r²SCAN gives Y3PdGe2 in Pnma a formation energy of -0.99 eV atom⁻¹.
r²SCAN predicts that Ba6GaGe2 in Immm has an avg. Bader charge (Ba) of 0.95 e, an avg. Bader charge (Ga) of -1.83 e and an avg. Bader charge (Ge) of -1.76 e.
r²SCAN predicts that Se7Y4 in P-42m has a calculated energy gap of 0.00 eV.
r²SCAN predicts that CoErGa in Pnma has an atomic volume of 17.5 Å³/atom. In the lab, it shows a volume of 17.64 Å³/atom (diffraction).
r²SCAN gives Au2Gd2Sn in P4/mbm a magnetic moment per atom of 0.00 μB per atom.
r²SCAN gives SrLa3Rh4O12 in Pm an incompressibility of 188 GPa.
r²SCAN gives TlCrAsO6 in C2 a mean combined spin moment of each Cr atom and the polarization it induces of 2 μB.
r2SCAN+rVV10 predicts that CmBr2 in P63/mmc has a density of states effective mass for electrons of 2.6 m0, a conduction-band effective DOS at 300 K of 1e+20 per cm³, an energy of the next same-spin conduction band above the lowest conduction band of 0.43 eV, a valence-band hole effective mass of 0.67 m0, a valence-band density-of-states effective mass of 1.9 m0 and a 300 K effective density of valence-band states N_V of 6.4e+19 per cm³.
r2SCAN+U gives Ca7Mn6O20SrTi2 in P1 an average volume of strontium atoms by Bader partitioning of 16.2 Å3, an average volume of calcium atoms by Bader partitioning of 12.1 Å3, an average volume of manganese atoms by Bader partitioning of 9.8 Å3, an average volume of titanium atoms by Bader partitioning of 8.4 Å3 and an average volume of oxygen atoms by Bader partitioning of 14.5 Å3.
r2SCAN+rVV10 gives CdTlSb in Pnma an elastic constant C44 of 25.4 GPa, an elastic constant C55 of 18.3 GPa and an elastic constant C66 of 20.1 GPa.
r2SCAN+rVV10 gives AsAtAu in P-1 a number of electrons in occupied 6p states per At atom of 5.2 and a centroid of the occupied At 6p PDOS (E_VBM = 0) of -2.37 eV.
r2SCAN+rVV10 gives AsBa2CuP in Pmmn a bare plasma frequency ω_pl of 2.31 eV, a root-mean-square Fermi velocity of 4.30 ×10⁵ m/s, a resistivity–mean free path product (ρλ) of 41.6 ×10⁻¹⁶ Ω m², a lowest plasma frequency ω_p of 0.97 eV, a Drude plasma energy (maximum over directions) of 3.59 eV and an electrical resistivity times electron mean free path (ρ·λ) for transport along the best axis of 18.4 ×10⁻¹⁶ Ω m².